Calculated properties

Mg2TiSiO6 in R3 | rSCAN | calculated direct gap Eg,dir: 3.853 eV
cubic Al3GaN4 in Pm-3m, under an applied pressure of 9 GPa | HSE06@PBE | calculated direct gap Eg,dir: 3.564 eV; vs measured: Al0.75Ga0.25N (alloy, wurtzite, P63mc): band gap 5.25 eV (film, 300 K, deep-UV photoluminescence)
orthorhombic ZnTiO3 in Pna21, +3% (001) biaxial strain, out-of-plane dimension fixed | HSEsol | calculated direct gap Eg,dir: 4.414 eV; vs measured: unstrained ZnTiO3 (R-3): band gap 3.1 eV
RbKMg2F6 in Fm-3m | HSE06@PBE | calculated direct gap Eg,dir: 9.590 eV
tetragonal KYTi2O6 in P4/mmm, under an applied pressure of 6 GPa | HSEsol | calculated direct gap Eg,dir: 3.551 eV
hexagonal ScZn2Se3F in P-6m2 | GW (G0W0 from PBE) | calculated direct gap Eg,dir: 2.449 eV
tetragonal Pb2ZrTiO6 in I4mm | hybrid DFT (HSE06) | calculated direct gap Eg,dir: 4.327 eV
monoclinic ZrSn2PtSe8 in C2/m | DFT (r2SCAN) | calculated direct gap Eg,dir: 0.450 eV
tetragonal ZnSnO2 in P4/nmm | rev-vdW-DF2 | calculated direct gap Eg,dir: 1.524 eV
orthorhombic WMoTe4 in Pmma, -1% [001] uniaxial strain | PBE0@PBE | calculated direct gap Eg,dir: 1.918 eV
monoclinic SiGe3O8 in C2, -1.6% (010) biaxial strain | DFT (PBE) | calculated direct gap Eg,dir: 3.641 eV
cubic PbSnO3 in Pm-3m, at the lattice parameters of PbTiO3 | HSEsol | calculated direct gap Eg,dir: 4.023 eV; vs measured: unstrained PbSnO3 (Fd-3m): band gap 2.8 eV (powder, UV-vis diffuse reflectance)
HfGeO4 in Cmmm | DFT (PBEsol) | calculated direct gap Eg,dir: 1.584 eV
orthorhombic BN in Fmm2, +1.2% [100] uniaxial strain | GW (G0W0 from PBE) | calculated direct gap Eg,dir: 6.187 eV; vs measured: BN (hexagonal (h-BN), P63/mmc): smallest direct gap 6.45 eV (film, doped, 300 K, photocurrent excitation spectroscopy)
NaBiCl4, atomically thin sheet | hybrid DFT (HSE06) | calculated direct gap Eg,dir: 4.035 eV
trigonal B3ScAl2N6 in P31m | hybrid DFT (HSE06) | calculated direct gap Eg,dir: 5.023 eV
monoclinic LiNbO3 in C2/m, -1.5% (010) biaxial strain | DFT (PBEsol) | calculated direct gap Eg,dir: 3.560 eV; vs measured: unstrained LiNbO3 (R3c): smallest direct gap 4.0 eV (single crystal, 298 K, direct transition)
trigonal CdZnSeTe in P3m1, +2.25% (11-20) biaxial strain | hybrid DFT (HSE06) | calculated direct gap Eg,dir: 1.297 eV
ScGa3Al4N8 in Cm | DFT (PBEsol) | calculated direct gap Eg,dir: 3.066 eV
rhombohedral Na3CuI4 in R-3m, under an applied pressure of 1.5 GPa | DFT (r2SCAN) | calculated direct gap Eg,dir: 2.372 eV
tetragonal SiO2 in P41212, under an applied pressure of 5 GPa | HSE06@PBE | calculated direct gap Eg,dir: 7.683 eV; vs measured: SiO2 (P42/mnm) at ambient pressure: optical gap 8.75 eV (single crystal, 290 K, optical absorption threshold)
orthorhombic CsNbO3 in Amm2 | hybrid DFT (HSE06) | calculated direct gap Eg,dir: 5.774 eV
orthorhombic Al2Se2ClBr in Pmm2 | GW (G0W0 from PBE) | calculated direct gap Eg,dir: 2.626 eV
GaN | HSE06@PBE | calculated direct gap Eg,dir: 2.918 eV; vs measured: band gap 3.4 eV (2H)